At the r2SCAN+U level, MoSi2O5(AsO4) [Pc, #7] shows a theoretical E_g of 2.5 eV. According to DFT-PBE, LiInO2 (lithium indate) [I4_1/amd, #141] has a theoretical E_g of 1.8 eV. Measurements on it find a band gap of 4.0 eV (tetragonal, powder, UV-vis diffuse reflectance). At the PBE0 level, Na2PdH4 [I4/mmm, #139] shows a theoretical E_g of 4.2 eV. According to r2SCAN+rVV10, Li2HfI6 [R3] has a theoretical E_g of 2.3 eV. According to r2SCAN+D4, LiAsTeS [P1, #1] has a theoretical E_g of 0.1 eV. At the HSEsol level, KSnP [P3m1] shows a theoretical E_g of 1.5 eV. According to rev-vdW-DF2, TiCl3 (titanous chloride) [R-3c, #167] has a theoretical E_g of 0.0 eV. According to hybrid DFT (HSE06), Na2TiO3 [Cc] has a theoretical E_g of 5.6 eV. According to hybrid DFT (HSE06), Cu2SiTe3 [Cc] has a theoretical E_g of 0.9 eV. At the DFT-PBE level, Hf3AlO [Pm-3m] shows a theoretical E_g of 0.0 eV. According to hybrid DFT (HSE06), YOI [P4/nmm] has a theoretical E_g of 4.4 eV. At the hybrid DFT (HSE06) level, Li2BeB2O5 [C222_1, #20] shows a theoretical E_g of 8.8 eV. According to hybrid DFT (HSE06), Li3TeF [Pm-3m] has a theoretical E_g of 3.6 eV. According to PBE0, eitelite Na2Mg(CO3)2 has a theoretical E_g of 7.4 eV. According to hybrid DFT (HSE06), CaRh2O4 [Pnma, #62] has a theoretical E_g of 2.8 eV. According to hybrid DFT (HSE06), RbMgAs [P-6m2, #187] has a theoretical E_g of 1.2 eV. According to GW (G0W0@r2SCAN), CaMg2FeH8 [P-3m1, #164] (start: r²SCAN) has a theoretical E_g of 3.5 eV. According to hybrid DFT (HSE06), CsH4 [P6_3/m, #176] has a theoretical E_g of 2.9 eV. At the DFT (r2SCAN) level, Li4Hf4Os3 [I4/mmm, #139] shows a theoretical E_g of 0.0 eV. According to DD-r2SCANH with spin-orbit coupling, orthorhombic plumbous bromide has a theoretical E_g of 4.0 eV. When it is measured, the optical gap is 3.97 eV (8 K, polarized reflectance). At the hybrid DFT (HSE06) level, VO(PO4) (oxovanadium(V) phosphate) [C2/m, #12] shows a theoretical E_g of 3.4 eV. At the DFT (r2SCAN) level, LiIn2AlF6 [Fm-3m] shows a theoretical E_g of 3.4 eV. At the DD-r2SCANH with spin-orbit coupling level, Na3ZnO(PO4) [Pna2_1, #33] shows a theoretical E_g of 7.0 eV. According to r2SCAN+U, FeIn3O6 [P-6m2, #187] has a theoretical E_g of 1.2 eV. At the hybrid DFT (HSE06) level, CsInP2 [C2221] shows a theoretical E_g of 2.1 eV. According to DFT (r2SCAN), Mn4FePt5 [P4/mmm, #123] has a theoretical E_g of 0.0 eV. At the hybrid DFT (HSE06) level, Ba2Ga3PbH3 [P3m1, #156] shows a theoretical E_g of 0.0 eV. At the hybrid DFT (HSE06) level, double perovskite Ca2InTaO6 shows a theoretical E_g of 5.7 eV. At the r2SCAN+rVV10 level, CsSrSb [P4/nmm, #129] shows a theoretical E_g of 1.8 eV. According to hybrid DFT (HSE06), FeWN2 [P63/mmc] has a theoretical E_g of 0.6 eV. According to hybrid DFT (HSE06), elpasolite Cs2NaInF6 has a theoretical E_g of 7.9 eV. According to hybrid DFT (HSE06), WTeO6 [R32, #155] has a theoretical E_g of 3.3 eV.